Crystal, Symmetry, System, Functional, Remark, Computed band gap [eV], experiment
K2BiSbO6, R3, "(10-10) in-plane biaxial strain of -4.5%, no out-of-plane cell relaxation", PBE0@PBE, -, 3.96, -
barium tin titanium oxide Ba2SnTiO6, Amm2, "biaxial ε∥ = -0.5%, (001) plane", GW (G0W0@PBE), -, 3.87, -
titanium niobium carbide TiNbC2, P-6m2, -, WC, -, 0.00, -
ilmenite-type sodium bismuthate(V), -, -, HSE06@PBE, -, 2.59, band gap = 2.6 eV
gallium aluminum arsenide Ga4Al3As7, Cm, "biaxial ε∥ = -1.2%, (100) plane", HSE06@PBE, -, 1.87, -
ordered W0.25Mo0.75S2, Imm2, "biaxial ε∥ = +0.5%, (010) plane", GFN1-xTB (tight binding), doubtful: it relaxed to a cell whose proportions differ from the given one's by over 8%, 0.94, -
palladium gold bismuth antimonide PdAuBi4Sb4, C222, -, LAK, -, 0.00, -
Zr2SSe2Te, P3m1, in the unit cell of Mo2SSe2Te, HSEsol, -, 0.00, -
Zn4SnSiO8, I-4, "biaxial ε∥ = -1%, (110) plane", HSE06@PBE, -, 3.63, -
tin tungsten oxide SnWO5, I4mm, pressurized to 20 GPa, DFT (PBEsol), doubtful: the gap is so narrow that the bands may be crossed or inverted, 0.12, -
hafnium tantalum nitride Hf4TaN5, I4/mmm, -, LAK, -, 0.00, -
Cd2SeTe, R3m, on the lattice of Hg2SeTe, r2SCAN0+SOC, -, 1.54, -
scandium yttrium aluminum oxide ScYAl2O6, P-3m1, "(0001) in-plane biaxial strain of -3%, no out-of-plane cell relaxation", PBEsol0, -, 6.62, -
BaSrRuTiO6, P4/nmm, -, hybrid DFT (HSE06), -, 0.00, -
Pt3Zn3Sn2, Pmm2, "+2% biaxial strain in the (010) plane, other dimensions held", DFT (PBE), -, 0.00, -
WMoSeTe3, P3m1, "biaxial ε∥ = -1%, (0001) plane", rSCAN, -, 0.74, -
ScBiO2Te, I4mm, -, GW (G0W0@PBE), -, 1.51, -
ordered InAs0.5Sb0.5, P3m1, "(0001) in-plane biaxial strain of +3%, no out-of-plane cell relaxation", DFT (PBEsol), -, 0.00, "InAs0.5Sb0.5 (alloy, zinc blende, F-43m): band gap = 0.11 eV (film, 5 K, magneto-infrared transmission)"
α-PbO2-type SnO2, Pbcn, +2% biaxial strain in the (010) plane, HSE06@PBE, -, 2.65, "SnO2 (Pbcn): band gap = 3.74 eV (film, optical transmission)"
Na6SbBi, P-6m2, -0.5% uniaxial strain along [1-100], hybrid DFT (HSE06), -, 0.47, -
β-Si3N4, P63/m, -, WC, -, 4.22, Si3N4 (amorphous): band gap = 5.0 eV (298 K)
yttrium scandium indium nitride Y2Sc3InN6, Cm, -, DFT (PBEsol), -, 0.55, -
MgPb2TeO6, P4/mmm, P4/mmm atomic arrangement with 67% mixed pairs, HSE06@PBE, -, 2.12, -
lead aluminum niobium oxide Pb2AlNbO6, P4/mmm, "(110) in-plane biaxial strain of +3.6%, no out-of-plane cell relaxation", PBE0@PBE, -, 3.35, -
CuInSe2, P-4m2, -, hybrid DFT (HSE06), -, 0.58, "CuInSe2 (chalcopyrite, I-42d): band gap = 1.04 eV"
Ir4SiGe3, Cm, -, DFT (PBE), -, 0.00, -
theta-aluminium oxide, -, under uniaxial strain of +2.4% in the [001] direction, HSE06@PBE, -, 6.35, "unstrained Al2O3 (θ, C2/m): band gap = 7.4 eV"
matlockite-type BaFCl, P4/nmm, pressurized to 1.5 GPa, HSE06@PBE, -, 6.82, -
nickel iridium germanide NiIrGe, P4/nmm, -, DFT (PBEsol), -, 0.00, -
YSc4GaN6, Cmmm, +1.6% biaxial strain in the (010) plane, RPBE, -, 0.29, -
ordered Nb0.5Ta0.5, P4/mmm, in the unit cell of ZrTa, DFT-LDA, -, 0.00, -
SrFeSnBi, I4/mmm, -, DFT (PBEsol), -, 0.00, -